DFT results

With r2SCAN meta-GGA, we obtain for monoclinic Ba₅CaSi₁₂ (space group No. 8) (closely spaced dopants) (remark: doubtful: the result may have an error that comes from the set-up or the analysis) an E(pair) − E(isolated defects) of -0.303 eV. Calculations on orthorhombic Ti₂Ni₃Si₄ (space group No. 64) with BEEF-vdW yield a calculated VBM–CBM gap of 0.00 eV. With rVV10, we obtain for Cl substituting for Se (site 1 of 3) in PdGeSe3 (space group C2/m) (1 in 18) a substitution energy E_sub of -0.13 eV. Calculations on a sheet of CuF3 (space group C2/m) (1 layer) with HISS yield a VBM depth below vacuum of 12.75 eV. Calculations on vanadium incorporated on the niobium sublattice (next to 3 Se and 3 Te) in trigonal NbWSe₂Te₂ (space group No. 156) (x_V = 25%) with rev-vdW-DF2 yield an average DOS within approximately ±0.4 eV of the Fermi level of 0.459 states/eV per atom, a spin polarization near E_F of -2.87 % and a maximum local spin moment of 0.854 Bohr magnetons. With r2SCAN meta-GGA, we obtain for Y substituting for Zr in ZrIrIn5 (space group P4/mmm) (1 in 4) a substitution energy E_sub of -1.16 eV. With MACE-MPA-0 (machine-learned potential), we obtain for neutral Co_Au in tetragonal V₂Co₂Au (space group No. 127) (30-atom cell, chemical potentials of the pure elements) a defect formation energy of 0.32 eV. With GGA-PBEsol, we obtain for neutral Va_La (next to 2 Al, 2 Bi and 8 La) in tetragonal La₆AlBi (space group No. 123) (32 atoms/cell) an average DOS within approximately ±0.4 eV of the Fermi level of 1.235 states/eV per atom. With r2SCAN meta-GGA, we obtain for neutral Nb_W (site 1 of 2) in rhombohedral NbWS₄ (space group No. 160) (36-atom cell, chemical potentials of the pure elements) (remark: doubtful: it includes the strain energy of another functional's geometry) a defect formation energy of -0.96 eV. Calculations on neutral Csᵢ in monoclinic CsCaMnCl₆ (space group No. 5) (27 atoms/cell) with AM05 yield a total spin magnetic moment of the cell of 13 Bohr magnetons and a maximum local spin moment of 4.461 Bohr magnetons. Calculations on cubic ordered BaZr₀.₅Ti₀.₅O₃ (space group No. 225) with DD-RSH-CAM yield a calculated maximum gap around the Fermi energy of 4.980 eV and a calculated highest occupied to lowest unoccupied eigenvalue gap of 4.980 eV. Measurements on BaZr0.5Ti0.5O3 (alloy, Pm-3m) find a band gap of 3.3 eV (diffuse reflectance). Calculations on the (0001) surface of Hf3ZrIn3 (space group P63/m) (7.5 Å film) with r2SCAN meta-GGA yield a WF of 4.25 eV. With r2SCAN meta-GGA, we obtain for trigonal Ir₇Rh₂(0001) (space group No. 162) (13.2 Å thick film) a WF of 5.53 eV. With GGA-PBEsol, we obtain for monoclinic Pd₃AuZn(001) (space group No. 15) (6.8 Å thick film) an average DOS within approximately ±0.2 eV of the Fermi level of 0.714 states/eV per atom. With HSE06 hybrid DFT, we obtain for neutral Va_Cl in hexagonal Ca₂NCl (space group No. 194) (32-atom cell, chemical potentials of the pure elements) (remark: doubtful: it includes the strain energy of another functional's geometry) a defect formation energy of 4.58 eV. Calculations on a 2D form of trigonal RhTeBr (space group No. 156) (layer count 4) with MGGAC (remark: doubtful) yield a WF of 4.22 eV. Calculations on In substituting for Mg in Rb2MgMnF6 (space group Fm-3m) (1 in 4) with GGA-PBEsol yield a total spin magnetic moment of the cell of 19 Bohr magnetons and a maximum local spin moment of 4.378 Bohr magnetons. With r2SCAN meta-GGA, we obtain for neutral Va_Cu (site 3 of 3) in tetragonal La₂Cu₄Zn₃In (space group No. 115) (30 atoms/cell) an average nearest-neighbor outward relaxation at the defect site of -0.359 Å and a maximum change in position of a host atom of 1.124 Å. With HSE06 hybrid DFT, we obtain for orthorhombic SrScCuSeTe₂(110) (space group No. 63) (11.9 Å thick film) an EA of 3.60 eV. With HSE06+D3(BJ), we obtain for neutral Va_S (site 3 of 10) in monoclinic NbW₄S₁₀ (space group No. 8) (30 atoms/cell) an average DOS within approximately ±0.4 eV of the Fermi level of 0.161 states/eV per atom. With r2SCAN-L, we obtain for Hf3Cu4Si2 (space group P-62m) an average DOS within approximately ±0.4 eV of the Fermi level of 0.337 states/eV per atom. Calculations on a neutral Mg-on-Nb antisite (site 1 of 2) in MgZrNb2O8 (space group C2) (24-atom cell) with HSE06 hybrid DFT yield a calculated maximum gap around the Fermi energy of 2.236 eV, a calculated highest occupied to lowest unoccupied eigenvalue gap of 0.088 eV, a total spin magnetic moment of the cell of 3 Bohr magnetons and a maximum local spin moment of 0.742 Bohr magnetons. Calculations on tetragonal NbRh₂Zn(100) (space group No. 139) (8.1 Å thick film) with HISS (remark: doubtful: it includes the strain energy of another functional's geometry) yield an E_surf of 2.63 J/m^2. With HSE06 hybrid DFT, we obtain for O_N (site 1 of 2) in hexagonal Zr₃CN₂ (space group No. 187) (1/12 substitution) (remark: doubtful: the average over energy may be far from the value at the Fermi level itself, and can even change the other way) an average DOS within approximately ±0.4 eV of the Fermi level of 0.213 states/eV per atom. Calculations on neutral Va_Ge (site 2 of 7) in trigonal Sn₃Ge₇Si₂ (space group No. 156) (36 atoms/cell) with r2SCAN meta-GGA yield an average nearest-neighbor outward relaxation at the defect site of -0.320 Å and a maximum change in position of a host atom of 0.573 Å. With GGA-PBEsol, we obtain for neutral Va_Ge (site 7 of 8) in monoclinic Sn₅Ge₈C (space group No. 8) (42-atom cell, chemical potentials of the pure elements) a defect formation energy of 1.24 eV. Calculations on neutral Va_Pd (site 2 of 3) in tetragonal Ba₂SrPd₄Sn₃ (space group No. 115) (30-atom cell, chemical potentials of the pure elements) with GGA-PBEsol yield a defect formation energy of 1.25 eV. With r2SCAN meta-GGA, we obtain for Re_Mo (next to 2 Mo, 8 Pt and 2 W) in monoclinic ordered W₀.₅Mo₀.₅Pt (space group No. 6) (1/8 substitution) a unit-cell parameter a of 5.599 Å, a length of lattice vector b of 4.473 Å, a length of lattice vector c of 5.599 Å, a doped-site bond distance d_avg, averaged over the 12 nearest neighbours of 2.776 Å and an atomic volume change ΔΩ/Ω_0 of -0.169 %. With r2SCAN+D3(BJ), we obtain for orthorhombic Mg₅Rh₆Sn (space group No. 65) a cell volume per atom of 14.7 Å³/atom. Calculations on neutral Thᵢ in cubic ThS₂ (space group No. 225) (S-rich limit, 48-atom supercell) with LAK (remark: doubtful: it includes the strain energy of another functional's geometry) yield a defect formation energy of 8.06 eV. With r2SCAN meta-GGA, we obtain for neutral Va_Cs (11-fold site) in orthorhombic Cs₂Sb (space group No. 62) (48 atoms/cell) an average nearest-neighbor outward relaxation at the defect site of -0.130 Å and a maximum change in position of a host atom of 0.612 Å. With GGA-PBEsol, we obtain for rhombohedral LaNiCuGa(112̄0) (space group No. 160) (4.2 Å thick film) an average DOS within approximately ±0.2 eV of the Fermi level of 0.998 states/eV per atom.